Computed values

DFT-PBEsol run on Sn3Si7 (R3m) finished: mean density of states in a window of roughly ±0.2 eV centred on E_F = 0.064 states/eV per atom
PBE+D3(BJ) run on rhombohedral CdPtF6 (R-3m) finished: heat of formation = -1.6 eV/atom
DFT-PBE run on β-Si3N4 finished: volume per atom = 11 Å³ per atom [experimental value: volume 10.39 Å³/atom (200 K, diffraction)]
DFT-PBEsol run on orthorhombic ordered W0.6Mo0.4Si2 (Fmmm), +4.5% axial strain in the [100] direction finished: mean density of states in a window of roughly ±0.4 eV centred on E_F = 0.124 states/eV per atom, energy relative to the unstrained structure = 34.77 meV/atom, uniaxial stress σ (positive in tension) = 17.86 GPa
PET-OMAD-S (machine-learned potential) run on Hg5SSe2Te2 (R3m) finished: G_VRH = 12.33 GPa, polycrystalline Young's modulus (Hill) = 33.91 GPa, C11 = 65.53 GPa, C12 = 35.59 GPa, C13 = 32.32 GPa, C33 = 76.48 GPa
DFT-r2SCAN run on Si2C3 (I-4m2), -2.4% uniaxial strain along [001] finished: ⟨ε_⊥⟩ = 0.603 %
DFT-PBEsol run on AlNiZn (Imma), at 3 GPa finished: a = 4.704 Å, unit-cell edge length b = 4.886 Å, unit-cell parameter c = 6.601 Å, ρ = 6.614 g cm⁻³, average nearest-neighbour interatomic distance = 2.474 Å, mean bond length between the Al site and its 16 nearest neighbours = 2.818 Å
DFT (LDA) run on monoclinic SnGe5Se2Te4 (Cm), +1% axial strain in the [001] direction finished: calculated minimum direct band gap = 0.435 eV
DFT-PBE run on hexagonal FePd (P63/mmc), under biaxial strain of +2% in the (0001) plane finished: mean density of states in a window of roughly ±0.2 eV centred on E_F = 0.847 states/eV per atom, average Fermi velocity = 3.466 10⁵ m/s, near-E_F spin polarization = -65.83 %, maximum atom-resolved spin moment = 3.013 μ_B [experimental value: unstrained FePd (P4/mmm): ordered moment 3.01 μB (for Fe, extrapolated from room temperature to 0 K, by neutron diffraction)]
DFT-PBE run on monoclinic Pd3Ga2Sb2 (C2/m), in the unit cell of Ni3Ga2Sb2 finished: average nearest-neighbour interatomic distance = 2.453 Å, average distance from the Pd site to its first coordination shell = 2.646 Å
PET-OMat-S (machine-learned potential) run on monoclinic ordered RuGe0.5Si0.5 (P21/m) finished: volume per atom = 14 Å³ per atom
PET-MAD-S 1.6 (machine-learned potential) run on RbAsF6 (R-3) finished: volume per atom = 15 Å³ per atom
DFT-PBEsol run on In2PSb (R3m), at 6 GPa finished: volume per atom = 28 Å³ per atom
rSCAN run on NiClI, 2D slab finished: magnetization M = 0.7 μB/atom
DFT-HSE06 run on trigonal Al3P2As (P3m1) finished: calculated band gap E_g = 2.1 eV
rSCAN run on LaScO3 (C2/m), -1% biaxial strain in the (100) plane finished: calculated band gap E_g = 3.4 eV [experimental value: unstrained LaScO3 (Pnma): band gap 6.0 eV (onset of optical conductivity)]
HSEsol run on hexagonal ordered Si0.5Ge0.5 (P-6m2), -0.8% axial strain in the [11-20] direction finished: calculated minimum direct band gap = 0.786 eV
MACE-MPA-0 (machine-learned potential) run on Zr2InC MAX phase (P63/mmc) finished: heat of formation = -0.7 eV/atom
DFT-PBEsol run on rhombohedral MnZrO3 (R-3), -1.6% axial strain in the [1-100] direction finished: volume per atom = 12 Å³ per atom
PBE0 run on GeTiO4 (Cmmm) finished: calculated minimum direct band gap = 3.551 eV
PET-MAD-S 1.6 (machine-learned potential) run on TiPN3 (Amm2) finished: heat of formation = -1.0 eV/atom
DFT (LDA) run on tetragonal La2Co3AuSi4 (P-4m2) finished: volume per atom = 16 Å³ per atom
PET-OMat-S (machine-learned potential) run on trigonal ordered Cd0.5Zn0.5S (P3m1), uniaxial [0001] strain of -3.6%, laterally clamped finished: energy relative to the unstrained structure = 10.89 meV/atom, uniaxial stress σ (positive in tension) = -4.257 GPa
MACE-MPA-0 (machine-learned potential) run on monoclinic RuCo3Ge2Si2 (Cm) finished: heat of formation = -0.3 eV/atom
PBE+U run on triclinic Rb2MnCu3F10 (P-1) finished: a = 6.659 Å, unit-cell edge length b = 6.683 Å, unit-cell parameter c = 7.236 Å
SCAN run on rhombohedral NaYF4 (R-3m) finished: volume per atom = 14 Å³ per atom
EAM (force field) run on L11 NiCu (R-3m) finished: volume per atom = 11 Å³ per atom
DFT (LDA) run on orthorhombic ordered In0.75Ga0.25P (Amm2), under biaxial strain of -0.75% in the (001) plane finished: volume per atom = 23 Å³ per atom
DFT-PBE run on tetragonal TaGeSi (I4mm), +1% axial strain in the [110] direction finished: a = 3.361 Å, unit-cell parameter c = 8.367 Å, ρ = 9.898 g cm⁻³, average nearest-neighbour interatomic distance = 2.733 Å, shortest Si–neighbor distance in the first coordination shell = 2.721 Å, longest Si bond length in the first coordination shell = 2.837 Å
HSE06@PBE run on defect chalcopyrite ZnGa2S4 (I-4), -1% uniaxial strain along [100] finished: calculated minimum direct band gap = 3.454 eV
PET-OMAD-S (machine-learned potential) run on cubic MgZnAl4O8 (F-43m), under biaxial strain of +1.2% in the (001) plane finished: energy relative to the unstrained structure = 2.158 meV/atom, average of the two in-plane principal stresses (tension taken as positive) = 2.994 GPa
DFT-PBEsol run on hcp Al, under biaxial strain of -2.4% in the (0001) plane finished: mean density of states in a window of roughly ±0.2 eV centred on E_F = 0.409 states/eV per atom, average of the two in-plane principal stresses (tension taken as positive) = -3.759 GPa